Experiment gives unstrained WS2 (3R, R3m) an electronic permittivity of 6.8 (along c, from reflectance at 0.83 um, at liquid-nitrogen temperature).
Q: What does DFT-LDA give for WS2 in P63/mmc (+1% biaxial strain in the (0001) plane)?
A: The mean electronic relative permittivity is 11.97.

Measurements on unstrained PtTe (R-3m) find a volume of 22.65 Å³/atom (diffraction).
Task: estimate the optB88-vdW result for PtTe in R-3m (-1.2% biaxial strain in the (10-10) plane).
Answer: volume 24.1 Å³ per atom

Q: What does PBE+D3(BJ) give for Ta2SiS2 in R-3m (-1.5% biaxial strain in the (0001) plane, other dimensions held)?
A: The density of states within about 0.2 eV of the Fermi level is 0.402 states/eV per atom, the energy relative to the unstrained cell is 6.078 meV/atom and the mean in-plane stress, positive in tension is -3.517 GPa.

In experiments on K (Im-3m), the volume is 72.23 Å³/atom (78 K, diffraction).
Task: estimate the DFT (PBE) result for body-centered cubic K (remark: doubtful).
Answer: volume 73.6 Å³ per atom

Q: What does PET-OMat-S+D3(BJ) (machine-learned potential) give for CuAu-ordered InGaP2 in P-4m2?
A: The volume is 22.8 Å³ per atom.

Q: What does r2SCAN meta-GGA give for ordered W$_{0.5}$Mo$_{0.5}$RuCo$_{2}$ in Amm2, no. 38 (remark: doubtful: it includes the strain energy of another functional's geometry)?
A: The formation energy is 0.06 eV per atom.

Measurements on LaCo5 (P6/mmm) find a = 5.11, c = 3.97 Å and a density of 8 g/cm³ (CaCu5 type).
Task: estimate the DFT (PBEsol) result for CaCu5-type LaCo5 in P6/mmm.
Answer: lattice constant a 4.942 Å, lattice constant c 3.926 Å, density 8.670 g/cm³, mean distance to the nearest neighbour 2.498 Å, shortest distance from La to its first shell of neighbours 2.853 Å and longest distance from La to its first shell of neighbours 3.156 Å

Q: What does DFT (PBE) give for PbCaZr2O6 in P4/mmm?
A: The formation energy is -2.79 eV per atom.

Q: What does PET-OMat-S+D3(BJ) (machine-learned potential) give for ordered GaP$_{0.5}$As$_{0.5}$ in Pmn2$_{1}$, no. 31?
A: The formation energy is -0.34 eV per atom.

Task: estimate the PBE0@PBE result for ordered In$_{0.5}$Al$_{0.5}$Sb in R3m, no. 160.
Answer: calculated band gap 1.71 eV

Task: estimate the PBE+U result for Al$_{2}$Fe$_{2}$Bi$_{2}$O$_{9}$ in Pbam, no. 55.
Answer: volume 13.4 Å³ per atom

Q: What does MACE-MPA-0 (machine-learned potential) give for Sc$_{2}$PBr$_{3}$ in P4/mmm, no. 123?
A: The volume is 25.6 Å³ per atom.

Task: estimate the PET-OMat-S (machine-learned potential) result for CrSi$_{4}$NbN$_{6}$ in P$\bar{3}$m1, no. 164.
Answer: volume 9.2 Å³ per atom

Q: What does DFT-LDA give for GaIn$_{2}$N$_{3}$ in P$\bar{3}$m1, no. 164 (+2.25% biaxial strain parallel to (10$\bar{1}$0)) (remark: without LO-TO splitting)?
A: The highest zone-center phonon frequency is 557 cm⁻¹.

Q: What does r2SCAN meta-GGA give for Sn$_{2}$Pb$_{3}$Se$_{2}$Te$_{3}$ in I4mm, no. 107 (under uniaxial strain of +3% in the [110] direction) (remark: doubtful: the k-points may have missed a band edge, or a crossing of bands)?
A: The hole mass (harmonic mean over directions) is 0.160 m_e.

Task: estimate the DFT-LDA result for RePtSe$_{4}$ in P3m1, no. 156 (pressure: 1.5 GPa).
Answer: net magnetic moment 0.14 μB per atom

Q: What does DFT (PBE) give for tetragonal SrHfO3 in I4/mcm (-1.6% biaxial strain in the (001) plane)?
A: The strain normal to the (001) plane is 0.859 %.

Task: estimate the DFT (PBE) result for ordered Hf$_{0.4}$Zr$_{0.2}$Ti$_{0.4}$N in I4/mmm, no. 139.
Answer: density of states within about 0.2 eV of the Fermi level 0.395 states/eV per atom

Experiment gives W2InLiO8 (C2/c) a volume of 11.47 Å³/atom (293 K, diffraction).
Q: What does DFT (PBEsol) give for W$_{2}$InLiO$_{8}$ in P2, no. 3?
A: The volume is 11.6 Å³ per atom.

Q: What does DFT (PBEsol) give for FeMnF$_{4}$ in Cmmm, no. 65?
A: The formation energy is -2.06 eV per atom.

Task: estimate the DFT (PBE) result for zinc-blende GaSb in F$\bar{4}$3m, no. 216 (under uniaxial strain of +1% in the [111] direction).
Answer: volume 30.1 Å³ per atom

Task: estimate the r2SCAN meta-GGA result for NiIrGe in P6$_{3}$/mmc, no. 194.
Answer: volume 13.4 Å³ per atom

In the lab, SnSe (Fm-3m) shows a volume of 27.27 Å³/atom (diffraction).
Task: estimate the rev-vdW-DF2 result for beta-SnSe.
Answer: volume 26.8 Å³ per atom

Task: estimate the DFT (PBEsol) result for NiPtGeSi in Pmc2$_{1}$, no. 26.
Answer: density of states within about 0.2 eV of the Fermi level 0.277 states/eV per atom